We ran r2SCAN on Nb2MgO5 [Cmcm, No. 63] and found that its average volume per atom is 14 Å3/atom. We ran OFR2 on RbKAuAs [P21/m] and found that its average volume per atom is 30 Å3/atom. When unstrained Ta3AlC2 (P63/mmc) is measured, the volume is 13.18 Å³/atom (293 K, diffraction). We ran r2SCAN+SOC on Ta3AlC2 [P63/mmc] (+1.5% uniaxial strain along [1-100]) and found that its average volume per atom is 13 Å3/atom. We ran mBEEF on BiY2O2 [I4/mmm, No. 139] (uniaxial [100] strain of +3%) and found that its average volume per atom is 20 Å3/atom. When In2Ir2B [C2/m, No. 12] is calculated with MACE-MPA-0 (machine-learned potential), the average volume per atom is 16 Å3/atom. When Be2HgCdTe4 [P3m1, No. 156] is calculated with HSE06, the average volume per atom is 29 Å3/atom. In the lab, HgO (Imm2) shows a volume of 16.13 Å³/atom (diffraction). We ran HSE06 on rock-salt HgO [Fm-3m, No. 225] and found that its average volume per atom is 14 Å3/atom. When ZrHf2Ba3O9 [Cmmm, No. 65] is calculated with SevenNet-l3i5 (machine-learned potential), the average volume per atom is 15 Å3/atom.